First-principles data

Crystal; Space group; Case; Theory; Remark; Result; experimental value
cubic CsPbBr3; Pm-3m; -; MACE-MPA-0 (machine-learned potential); -; average volume per atom 43.5 Å3/atom; volume = 40.45 Å³/atom (diffraction)
NaScHf2O6; I-42m; pressure: 4 GPa; optB88-vdW; -; calculated min. direct gap 3.219 eV; -
ordered Sc0.5Ga0.5N; P4/mmm; -; PET-OMat-S (machine-learned potential); -; ΔH_f -0.93 eV per atom; -
ordered GaP0.5As0.5; Pm; biaxially strained by -1.2% in the (010) plane; HSE06@PBE; -; calculated min. direct gap 1.794 eV; GaP0.5As0.5 (alloy, F-43m): smallest direct gap = 2.04 eV (polycrystal, 1e+17 carriers per cm³, 300 K, electroreflectance)
Hf3S4Se2; P-3m1; P-3m1 ordering, 17% unlike pairs; PBE+D3(BJ); doubtful: the gap is so narrow that the bands may be crossed or inverted; calculated min. direct gap 0.911 eV; -
Fe2PtNi2; R-3m; cell parameters taken from Fe2CoNi2; GGA-PBEsol; -; calculated E_g 0.00 eV; -
Bi3SbTe6; -; 2D form, biaxial in-plane strain ε = +1.6%; r²SCAN; -; IP 5.54 eV; -
InAlO3; R-3; -; MACE-MPA-0 (machine-learned potential); -; lowest optical phonon frequency at Γ (imaginary shown as negative) 136.0 1/cm; -
ordered In0.5Ga0.5Se; R3m; -; HSE; -; calculated E_g 1.27 eV; -
rock-salt SnC; -; -; GGA-PBEsol; -; "mean density of states in a window of roughly ±0.2 eV centred on E_F 0.420 states/eV per atom; ⟨v_F⟩ 6.662 10⁵ m/s; G_VRH 105.8 GPa; modulus of elasticity (Hill average) 256.6 GPa; C11 266.6 GPa; C12 89.88 GPa"; -
Ga2AlN3; P3m1; uniaxially strained by +1.2% along [11-20]; DFT-LDA; -; average volume per atom 10.8 Å3/atom; -
ordered W0.75Mo0.25O3; I4mm; biaxially strained by -2% in the (001) plane; GGA-PBEsol; -; average volume per atom 13.7 Å3/atom; -
KLaSn2O6; P4/mmm; -; SevenNet-l3i5 (machine-learned potential); -; average volume per atom 13.8 Å3/atom; -
Zr2N2O; C2/m; -; MACE-MPA-0 (machine-learned potential); -; ΔH_f -2.09 eV per atom; -
Li4Cr3ZnO8; R-3m; -; r²SCAN; -; net spin moment 0.50 μB/atom; -
MnWO4; Cmmm; spin-paired calculation; WC; doubtful: it includes the strain energy of another functional's geometry; energy relative to the FM-initialized state 564.9 meV per Mn atom; -
Heusler MnCo2Sb; Fm-3m; -; r²SCAN; -; net spin moment 1.50 μB/atom; -
LaHg2; P6/mmm; -; revPBE+D3(BJ); -; "mean density of states in a window of roughly ±0.2 eV centred on E_F 0.670 states/eV per atom; ⟨v_F⟩ 5.736 10⁵ m/s"; -
ordered In0.75Ga0.25As0.5Sb0.5; P-4m2; +1.5% equibiaxial strain in (001), other strain components zero; GGA-PBE; -; "⟨d_NN⟩ 2.728 Å; shortest As–neighbor distance in the first coordination shell 2.726 Å; distance from As to its farthest first-shell neighbor 2.726 Å"; -
Cs4GaNbBr12; R-3m; -; SevenNet-l3i5 (machine-learned potential); -; ΔH_f -1.40 eV per atom; -
La4Y2O9; C2/m; -; GGA-PBEsol; -; effective mass of electrons 1.21 m_0; -
Au; Fm-3m; -; GGA-PBEsol; -; average volume per atom 17.3 Å3/atom; volume = 16.88 Å³/atom (293 K, diffraction)
PbSrRu2O6; P4mm; -; GGA-PBE; -; net spin moment 0.32 μB/atom; -
ordered GaP0.25As0.75; Amm2; -; SevenNet-0 (machine-learned potential); -; incompressibility 64 GPa; -